Simulation summary

At the r2SCAN+U level, a random solid solution of LaSc$_{0.125}$Ti$_{0.875}$O$_{3}$ [Pnma, orthorhombic] shows a net magnetic spin moment μ$_{spin}$ of 0.00 μB per atom.

According to HSE06 + SOC, hole carriers in orthorhombic B$_{6}$CLi [Amm2, orthorhombic] has a Seebeck coefficient (1e+18 cm⁻³ doping, 900 K) of 613 μV K⁻¹, a Seebeck coefficient (1e+19 cm⁻³ doping, 900 K) of 418 μV K⁻¹, a Seebeck coefficient (1e+20 cm⁻³ doping, 900 K) of 250 μV K⁻¹ and a Seebeck coefficient (1e+21 cm⁻³ doping, 900 K) of 156 μV K⁻¹.

At the r2SCAN+rVV10 level, monoclinic Na$_{2}$Sc$_{2}$Te$_{6}$U [C2/m, monoclinic] shows a net magnetic moment μ of 0.00 μB per atom.

According to r²SCAN, hexagonal IrSc$_{3}$Si$_{2}$Y$_{3}$ [P$\bar{6}$2m, hexagonal] has a magnetic transition temperature (MFA) of 77 K.

According to r2SCAN+rVV10, cubic Ca$_{3}$I$_{3}$P [I4$_{1}$32, cubic] (at 600 K) has a median heat-carrier MFP of 21 nm and a median lifetime of heat-carrying phonons of 13 ps.

At the r²SCAN level, the 197Au Mössbauer spectrum of CaAgAu2 [P4/mmm] shows a gold quadrupole splitting Δ of -0.73 mm/s, a principal component of the electric field gradient at the gold site of -6.92 ×10²¹ V/m² and a (V$_{xx}$ − V$_{yy}$)/V$_{zz}$ at the Au site of 0.00.

According to r²SCAN, the 193Ir Mössbauer spectrum of Ni3IrSb8 [P2/m] has an iridium quadrupole splitting Δ of 1.45 mm/s, a principal component of the electric field gradient at the iridium site of 9.40 ×10²¹ V/m² and a (V$_{xx}$ − V$_{yy}$)/V$_{zz}$ at the Ir site of 0.15.

According to HSE06 + SOC, electron carriers in monoclinic FeS$_{6}$Ta$_{2}$ [Cm, monoclinic] has a Seebeck coefficient (1e+18 cm⁻³ doping, 600 K) of -794 μV K⁻¹, a Seebeck coefficient (1e+19 cm⁻³ doping, 600 K) of -596 μV K⁻¹, a Seebeck coefficient (1e+20 cm⁻³ doping, 600 K) of -398 μV K⁻¹ and a Seebeck coefficient (1e+21 cm⁻³ doping, 600 K) of -208 μV K⁻¹.

At the r2SCAN + SOC level, orthorhombic CaIrO$_{8}$Zr$_{2}$ [Cmmm, orthorhombic] shows a MAE density of 5.08 MJ/m³ and a MAE of 4.9 meV per magnetic atom.

According to r2SCAN + SOC, ZrCo2Ni [Cmcm] has a MAE density of 0.19 MJ/m³ and a MAE of 0.032 meV per magnetic atom.

According to r2SCAN+rVV10, Sn(100) on NaF(001) (rock salt structure) has an interface distance d$_{int}$ of 3.31 Å.

According to r²SCAN, Pd6Au2BP [R-3] has a principal component of the electric field gradient at the gold site of -5.80 ×10²¹ V/m², a (V$_{xx}$ − V$_{yy}$)/V$_{zz}$ at the Au site of 0.00, an absolute value of eQV_zz/h at the gold nucleus of 76.8 MHz and a highest Au NQR frequency of 38.4 MHz.

According to r²SCAN, the 197Au Mössbauer spectrum of orthorhombic AuCu$_{6}$Pd$_{5}$ [Cmmm, orthorhombic] has a gold quadrupole splitting Δ of 0.02 mm/s.

At the HSE06 + SOC level, In0.375Al0.625As0.625P0.375/In0.3125Al0.1875Ga0.5P on GaAs(001) shows a conduction band offset ΔE$_{c}$ (positive if lower in In$_{0.375}$Al$_{0.625}$As$_{0.625}$P$_{0.375}$) of 0.129 eV.

According to r2SCAN + SOC, orthorhombic AgBaS$_{3}$Y [Cmcm, orthorhombic] has an intrinsic carrier concentration at 900 K of 4.3e+14 cm^-3.

According to r²SCAN, orthorhombic Ca$_{2}$GePtSi$_{2}$ [Fmmm, orthorhombic] has a (V$_{xx}$ − V$_{yy}$)/V$_{zz}$ at the Si site of 0.05.

At the r2SCAN+rVV10 with HSE06 band edges level, the HfSe$_{2}$/BiTeI vdW heterojunction (remark: this method failed a lab check: barrier for holes) shows a valence band offset ΔE$_{v}$ (positive if lower in HfSe$_{2}$) of -0.420 eV.

At the r²SCAN level, tetragonal Ge$_{2}$IrLaNi [P4/nmm, tetragonal] shows a principal component of the electric field gradient at the iridium site of 6.21 ×10²¹ V/m², a (V$_{xx}$ − V$_{yy}$)/V$_{zz}$ at the Ir site of 0.00, an absolute value of eQV_zz/h at the iridium nucleus of 122 MHz and a highest Ir NQR frequency of 61.2 MHz.

At the G0W0@r2SCAN level, orthorhombic CsCuS$_{3}$Zr [Cmcm, orthorhombic] (on the r2SCAN structure) shows a calculated lowest direct bandgap of 1.73 eV. As measured, it has a band gap of 1.42 eV (diffuse reflectance).

According to r²SCAN, orthorhombic Ti$_{4}$VZn$_{5}$ [Pmmm, orthorhombic] has a Ti 3d PDOS at E$_{F}$ (states/eV/Ti atom) of 0.85, a V 3d PDOS at E$_{F}$ (states/eV/V atom) of 0.69 and a Zn 3d PDOS at E$_{F}$ (states/eV/Zn atom) of 0.015.

At the r²SCAN level, cubic Ir$_{2}$Nd [Fd$\bar{3}$m, cubic] shows a principal component of the electric field gradient at the iridium site of -22.4 ×10²¹ V/m², a (V$_{xx}$ − V$_{yy}$)/V$_{zz}$ at the Ir site of 0.00, an absolute value of eQV_zz/h at the iridium nucleus of 443 MHz and a highest Ir NQR frequency of 221 MHz.

According to r2SCAN0, 1T-Se$_{2}$V has a formation energy of -1.03 eV per atom.

At the r²SCAN level, the 197Au Mössbauer spectrum of orthorhombic AuHfSi [Cmcm, orthorhombic] shows a gold quadrupole splitting Δ of -0.69 mm/s, a principal component of the electric field gradient at the gold site of -5.82 ×10²¹ V/m² and a (V$_{xx}$ − V$_{yy}$)/V$_{zz}$ at the Au site of 0.89.

According to r2SCAN + SOC, triclinic Br$_{8}$RbSn$_{2}$V [P$\bar{1}$, triclinic] has a MAE of 0.17 meV per magnetic atom.